Task: estimate the r2SCAN+D4 result for Pt₂GaRhTe₂ in R3m, No. 160.
Answer: ΔEf -0.39 eV/atom

Task: estimate the r2SCAN+rVV10 result for K₂Ga₂As₂O₇ in R3̄m, No. 166.
Answer: crystallographic density Dx 3.54 g/cm³, energy relative to competing phases 27 meV per atom and atomization energy per atom 4.46 eV/atom

Task: estimate the r2SCAN result for rock-salt CaO in Fm-3m.
Answer: volume per atom 13.8 Å³ per atom
In the lab, CaO (Fm-3m) shows a volume of 13.91 Å³/atom (diffraction).

Q: What does r2SCAN+rVV10 give for LaPSeS₃ in I4₁cd, No. 110?
A: The volume per atom is 25.4 Å³ per atom.

Q: What does r2SCAN give for RbNaTe in Pnma, No. 62?
A: The high-frequency dielectric constant ε∞ (r2SCAN) is 4.06.

Task: estimate the r2SCAN result for SrCu₄P₂ in R3̄m, No. 166.
Answer: Fermi velocity (RMS average) 4.68 10⁵ m/s and intermediate-to-minimum plasma frequency ratio 1.2

Task: estimate the PBEsol result for PbSn in P4/mmm, No. 123.
Answer: volume per atom 28.3 Å³ per atom

Q: What does r2SCAN give for ZrBe2H2 in P-3m1?
A: The ΔEf is -0.32 eV/atom.

Task: estimate the optB86b-vdW result for Be(CN)₂ in P4₂nm, No. 102.
Answer: magnetization M 0.00 μB per atom

Task: estimate the G0W0@r2SCAN (with r2SCAN's spin-orbit coupling added) result for BiGa(PO₄)₂ in C2, No. 5.
Answer: calculated spin-orbit-corrected G0W0 minimum direct gap 6.77 eV and calculated difference between the direct and fundamental band gaps (G0W0+SOC) 0.02 eV

Task: estimate the r2SCAN+rVV10 result for K₂BiCuCl₆ in R3, No. 146.
Answer: lowest optical phonon frequency at Γ 45 cm^-1 and maximum zone-center phonon frequency with LO-TO splitting 285 cm^-1

Task: estimate the r2SCAN+rVV10 result for CsTlTe2 in I-4m2.
Answer: volume per atom 40.7 Å³ per atom